Computed values

Crystal	Space group	Case	Functional	Calculated band gap [eV]	measured
MgSn	R$\bar{3}$m, rhombohedral	-	DFT-PBEsol	0.00	-
Hf$_4$Ti$_3$N$_7$	C2/m, monoclinic	-1% uniaxial strain along [010]	DFT (LDA)	0.00	-
ordered Hf$_{0.5}$Zr$_{0.5}$S$_2$	I$\bar{4}$m2, tetragonal	-	HSE06@PBE	1.51	-
ordered Sc$_{0.5}$Ga$_{0.5}$N	P3m1, trigonal	on the lattice of ScInN2	DFT-PBEsol	1.42	-
Pb$_3$SnRu$_2$O$_9$	P4/mmm, tetragonal	+1% biaxial strain in the (110) plane	DFT-PBE	0.00	-
WN	P-6m2	on the lattice of TaN	MS2	0.00	-
HfRuMoN3	I4mm	at 16 GPa	revPBE	0.00	-
rocksalt RbI	-	-	B3LYP	5.27	band gap 6.1 eV (rocksalt)
MnFe$_2$Pt$_4$Ni$_5$	P4mm, tetragonal	-	DFT-PBE	0.00	-
BN	F-43m	+1.5% biaxial strain in the (111) plane	DFT-PBEsol	4.20	unstrained BN (cubic, F-43m): band gap 6.4 eV
NaBiTi$_2$O$_6$	P4mm, tetragonal	at 4 GPa	HSEsol	3.70	Na0.5Bi0.5TiO3 (alloy, R3c) at ambient pressure: optical gap 3.03 eV (ceramic, UV-visible)
ordered MoS$_{1.5}$Se$_{0.5}$	P3m1, trigonal	+3.6% uniaxial strain along [11-20], other dimensions held	PBE+D3(BJ)	0.50	MoS1.5Se0.5 (alloy, P63/mmc): optical gap 1.79 eV (1 layer, photoluminescence)